Hf1 N2 W1 (space group P-6m2, #187), neutral W(Hf) center, 36-atom host supercell, chemical potentials taken from the elemental phases by DFT (PBE) -> formation energy 2.81 eV
Mo1 S4 Ta1 (space group P-6m2, #187), neutral Cuᵢ center, 24-atom host supercell, chemical potentials taken from the elemental phases by rev-vdW-DF2 -> formation energy 0.20 eV
(100)-oriented Ge1 Pd1 Ru1 Si1 surface (space group P2₁, #4), thickness t = 4.8 Å by r2SCAN meta-GGA (remark: doubtful: the cells may differ in a second way, such as a distortion that only some of them made, so their differences needn't come from the stated change) -> density of states within about 0.2 eV of the Fermi level 0.302 states/eV per atom
orthorhombic Bi2Se3 (space group Pnma), (100) surface, 5.8 Å film by PET-OMAD-S (machine-learned potential) -> surface energy 0.12 J/m²
(100)-oriented Hf1 O2 surface (space group P4₂/nmc, #137), thickness t = 9.0 Å by HSEsol -> calculated smallest direct gap 4.671 eV [experimental value: bulk Hf1 O2 (phase not stated): smallest direct gap 5.9 eV]
C2 Mo1 Si1 (space group P6₃mc, #186), Ga(Si) center, 1 in every 8 substituted by DFT (PBE) -> substitution energy 1.15 eV
(10-10)-oriented Ga1 N1 surface, thickness t = 8.4 Å by DFT (PBE) -> calculated band gap 1.50 eV [experimental value: bulk Ga1 N1 (hexagonal, P63mc): band gap 3.36 eV (300 K)]
N2 Sc1 Y1 (space group C2/m, #12), Hf(Y) center, 1 in every 8 substituted by r2SCAN meta-GGA -> calculated widest gap near the Fermi level 0.425 eV, calculated gap between filled and empty levels 0.000 eV
C1 Ge1 Si2 (space group P3m1, #156), B(C) center, 1 in every 9 substituted by DFT (PBEsol) -> density of states within about 0.4 eV of the Fermi level 0.185 states/eV per atom
C40 NbSi₂ (space group P6₄22, #181) by DFT (PBEsol) -> volume 14.4 Å³ per atom [experimental value: volume 14.60 Å³/atom (diffraction)]
ScInAl2N4 (space group Pm) by RPBE (remark: doubtful) -> hole mass (harmonic mean over directions) 1.267 m_e
WSiO4 (space group I41md), (110) surface, 6.5 Å film by r2SCAN meta-GGA -> electron affinity 4.33 eV